The (010) surface of Hf₅Ga (space group Cmmm, No. 65) (13.1 Å film) was studied in r2SCAN+SOC (remark: doubtful: it includes the strain energy of another functional's geometry), where its E_surf equals 2.09 J m-2.
Within rVV10, Ta(Mo) in W₃MoSe₄Te₄ (space group P-6m2, No. 187) (1 in 4) is found to have a substitution energy of -0.67 eV.
ScZr₄In (space group Cmmm, No. 65) was studied in r2SCAN, where its volume per atom equals 23.0 Å3/atom.
Within r2SCANh, Zn(Ge) in Ni₂GeO₄ (space group Fd-3m, No. 227) (1 in 4) is found to have a calculated largest Eg near the Fermi energy of 2.144 eV, a calculated HOMO-LUMO gap of 0.000 eV, a net μ_spin per cell of 14 μB and a highest spin magnetic moment among all atomic sites of 1.674 μB.
Within PBEsol, a neutral F vacancy in ScOF (space group Fddd) (48-atom cell) is found to have a calculated largest Eg near the Fermi energy of 3.788 eV and a calculated HOMO-LUMO gap of 0.550 eV.
Within PBEsol, neutral Nb(Zr) in Hf₂ZrNbN₄ (space group P4/mmm, No. 123) (32-atom cell) is found to have a DOS near EF (about ±0.4 eV) of 0.377 states/eV per atom.
Within r2SCAN+D3(BJ), P(Te) (4-fold site) in PdTe₄ (space group Pmna, No. 53) (1 in 32) is found to have an a-axis length of 7.319 Å, a b of 7.067 Å, a c-axis lattice parameter of 5.377 Å, a doped-site bond distance d_avg, averaged over the 4 nearest neighbours of 2.563 Å and a change in cell volume per atom of -0.585 %.
The (101) surface of IrNiCu₄ (space group P4/mmm, No. 123) (10.1 Å film) was studied in r2SCAN, where its DOS near EF (about ±0.2 eV) equals 0.807 states/eV per atom.
A neutral In vacancy (next to 2 N) in In6NPSb4 (space group Pmm2) (24-atom cell) was studied in HSE06, where its DOS near EF (about ±0.4 eV) equals 0.201 states/eV per atom.
Within AM05, W(Ba) in B8 BaO (1 in 18) (remark: doubtful: the moment doesn't fit the electron count, so bands are partly filled on this k-mesh) is found to have a net μ_spin per cell of 2.413 μB and a highest spin magnetic moment among all atomic sites of 1.356 μB.
A neutral Fe vacancy (9-fold site) in Fe6Ga2B (space group P31m) (27-atom cell) was studied in HISS, where its DOS near EF (about ±0.4 eV) equals 0.164 states/eV per atom, its spin polarisation of the electronic states near the Fermi level equals -26.02 %, its net μ_spin per cell equals 44.84 μB and its highest spin magnetic moment among all atomic sites equals 2.978 μB.
The (11-20) surface of Ba₂Ga₃Si (space group P-6m2, No. 187) (6.5 Å film) was studied in PBEsol, where its work function equals 3.19 eV.
A (101) film of EuRu2As2 (about 8 Å thick) was studied in r2SCAN, where its work function equals 4.61 eV.
Sb substituting for Mg in RbMgCl3 (space group Pm-3m) (1 in 7) was studied in r2SCAN, where its substitution energy equals 6.24 eV.
Within EAM (force field), TiAl₈ (space group I4/mmm, No. 139) (remark: without LO-TO splitting) is found to have a highest-frequency Γ mode without LO–TO splitting of 323 1/cm.
Within HSE06+D3, Bi₆Se₄S₂Te₃ (space group Cm, No. 8) is found to have a mean Se–neighbor distance (3 nearest neighbors) of 2.850 Å and a mean S–neighbor distance (3 nearest neighbors) of 2.740 Å.
Within HSE06, the (010) surface of Sc₆Te₂Se (space group C2/m, No. 12) (7.6 Å film) (remark: doubtful: it includes the strain energy of another functional's geometry) is found to have an E_surf of 1.14 J m-2.
Within r2SCAN, ScIrSn (space group P-62m) is found to have a DOS near EF (about ±0.2 eV) of 0.498 states/eV per atom.
Within PBEsol, Cu₂ZnGeSe₄ (space group Fmm2, No. 42) is found to have a volume per atom of 21.5 Å3/atom. In the lab, Cu2ZnGeSe4 (I-42m) shows a volume of 21.73 Å³/atom (diffraction).
Within r2SCAN, N(C) (next to 6 V) in ZrV₃C₄ (space group R-3m, No. 166) (1 in 16) is found to have a DOS near EF (about ±0.4 eV) of 0.422 states/eV per atom.
Within PET-OMat-S (machine-learned potential), a neutral Sc vacancy in Sc2IrInO8 (space group Cmmm) (24-atom cell, from the pure elements) is found to have a ΔEf of 12.32 eV.
The (111) surface of K₂Pt (space group Fm-3m, No. 225) (8.6 Å film) was studied in HSE06, where its E_surf equals 0.16 J m-2.
Within r2SCAN+rVV10, Al(Sn) in ScPdCuSn (space group F-43m, No. 216) (1 in 8) is found to have a DOS near EF (about ±0.4 eV) of 0.364 states/eV per atom.
Within r2SCAN+rVV10, an ultrathin sheet of 16H polytype of CdI₂ (space group P6₃mc, No. 186) (3 layers) is found to have an ionization potential (IP) of 6.67 eV.